compound; space group; system; theory; remark; result; expt.
AlAu2; -; (001) slab, thickness ~9 Å, Hg replacing the outermost Au atoms; DFT (PBEsol); -; E_vac − E_F 4.6 eV; -
Rh2O3(II)-type alumina(100); -; d_slab = 7.1 Å; DFT (LDA); -; ionisation energy 6.4 eV; -
InAlScN3; Cc; -; MACE-MPA-0 (machine-learned potential); -; "transverse acoustic velocity v_T in polycrystalline form 3.377 km s⁻¹; θ_D^el 472.2 K"; -
cubic lanthanum oxyfluoride(110); F-43m; d_slab = 6.1 Å; HSE06@PBE; -; computed band gap 4.8 eV; -
CsCl-type ZrRu(110); -; d_slab = 6.9 Å; DFT (PBE); -; density of electronic states g(E) within roughly 0.2 eV on either side of the Fermi level 0.816 states/eV per atom; -
1T-tantalum diselenide; -; -; DFT (LDA); -; cell volume per atom 20 Å³/atom; TaSe2 (P63/mmc): volume = 21.58 Å³/atom (diffraction)
W5Ta; P2/m; -; optB88-vdW; -; computed band gap 0.0 eV; -
2H-WSSe; -; two-dimensional structure, 2 monolayers; PBE0@PBE; doubtful; ionisation energy 4.9 eV; -
tetragonal perovskite lead titanate; -; -; DFT (PBEsol); -; unit-cell parameter a 3.861 angstrom; a = 3.902, c = 4.156 Å (tetragonal perovskite, single crystal, 298 K, neutron diffraction)
TiLaKO4; P4/nmm; -; PET-MAD-S 1.6 (machine-learned potential); -; cell volume per atom 14 Å³/atom; volume = 14.20 Å³/atom (298 K, diffraction)
titanium dioxide(B); -; -; DFT (PBE); -; computed minimum direct energy gap 2.938 eV; TiO2 (anatase, I41/amd): smallest direct gap = 3.5 eV
LiBaGaP2; I-4m2; (100) surface, 4.0 Å film; DFT (PBEsol); -; "average nearest-neighbour interatomic distance 2.460 angstrom; film thickness (nucleus to nucleus) 5.950 angstrom; minimum interatomic distance 2.256 angstrom"; -
NbGeSb; P4/nmm; As at the Sb position, substituted fraction x = 1/8; DFT (PBE); doubtful: it includes the strain energy of another functional's geometry; ΔE_sub -0.2 eV; -
Hf3As2S3; P-62m; Ge at the As position, substituted fraction x = 1/6; DFT (PBE); -; ΔE_sub 1.1 eV; -
PbLi3; Fm-3m; neutral Pb monovacancy, 32 atoms per supercell; DFT (PBEsol); -; density of electronic states g(E) within roughly 0.4 eV on either side of the Fermi level 0.334 states/eV per atom; -
HfCaO2F2; R3m; neutral Hf self-interstitial, supercell size: 24 atoms, reference: pure elements; SevenNet-0 (machine-learned potential); -; formation energy 6.9 eV; -
rock-salt niobium carbide; Fm-3m; -; revTPSS; -; density of electronic states g(E) within roughly 0.4 eV on either side of the Fermi level 0.365 states/eV per atom; -
Ga4Sb3P; P-43m; -; DFT (PBEsol); -; density of electronic states g(E) within roughly 0.4 eV on either side of the Fermi level 0.059 states/eV per atom; -
CdCl2; R-3m; sheet, 5 layers; r2SCAN+D3(BJ); doubtful; harmonic mean of the directional hole effective masses 8.302 m0; -
SnHfO4(100); Cmmm; d_slab = 13.4 Å; MACE-MPA-0 (machine-learned potential); -; surface energy γ 0.9 J/m^2; -
Mg2GeSiO6; R3; neutral Ge interstitial, 40-atom cell, from the pure elements; DFT (LDA); doubtful: it includes the strain energy of another functional's geometry; formation energy 6.8 eV; -
GeSb2SeTe3; -; As at the Te position (next to 3 Sb) in a sheet, substituted fraction x = 1/12; DFT (LDA); doubtful; E_vac − E_F 5.2 eV; -
Ag2ZnSiO4; Pc; -; optB88-vdW; -; "computed widest band gap in the vicinity of the Fermi level 0.720 eV; computed E_LUMO − E_HOMO 0.720 eV"; -
orthorhombic magnesium silicon nitride; Pna21; Ag at the Mg position, substituted fraction x = 1/8; HSE06+D3(BJ); -; "computed widest band gap in the vicinity of the Fermi level 3.502 eV; computed E_LUMO − E_HOMO 0.500 eV; largest local spin magnetic moment μ_spin 0.296 μ_B"; undoped MgSiN2 (Pna21): band gap = 5.6 eV (X-ray emission and absorption)
NiLaBN; P4/nmm; S at the N position, 12.5% S doping; WC; -; density of electronic states g(E) within roughly 0.4 eV on either side of the Fermi level 0.415 states/eV per atom; -
GaInS3(11-20); R3c; d_slab = 12.7 Å; DFT (PBEsol); -; "average nearest-neighbour interatomic distance 2.294 angstrom; film thickness (nucleus to nucleus) 13.09 angstrom; minimum interatomic distance 2.210 angstrom"; -
In3Sb3SeTe2S6; Cm; -; MACE-MPA-0+D3(BJ) (machine-learned potential); -; "G_Hill 16.84 GPa; Young's modulus (Voigt–Reuss–Hill average) 43.27 GPa; frequency of the highest optical mode at Γ in the computed cell 276.5 1/cm; ΔH_mix relative to In3Sb3SeTe8 (Cm) and In3Sb3SeS8 (Cm) 19.94 meV per atom; ν_H 0.285"; -
AlScY2O6(11-20); P-6m2; d_slab = 3.5 Å; DFT (PBEsol); -; ionisation energy 5.9 eV; -
Zn6S2Se3Te; Pm; Cl substituting for Se (site 3 of 3), 1 in 6; DFT (LDA); doubtful: it includes the strain energy of another functional's geometry; ΔE_sub 1.0 eV; -
W4S7Te; P3m1; Ta at the W position (site 4 of 4), substituted fraction x = 1/12; r2SCAN+rVV10; doubtful; "net spin magnetic moment per cell 0.127 μ_B; largest local spin magnetic moment μ_spin 0.030 μ_B"; -
Ga8P7As; F-43m; Si at the P position (site 2 of 2), 14.3% Si doping; r2SCAN+D3(BJ); -; "computed widest band gap in the vicinity of the Fermi level 1.378 eV; computed E_LUMO − E_HOMO 0.000 eV"; -
TiZrSr2O6; I4/m; La at the Sr position, 25% La doping; DFT (PBEsol); -; "computed widest band gap in the vicinity of the Fermi level 3.078 eV; computed E_LUMO − E_HOMO 0.000 eV"; -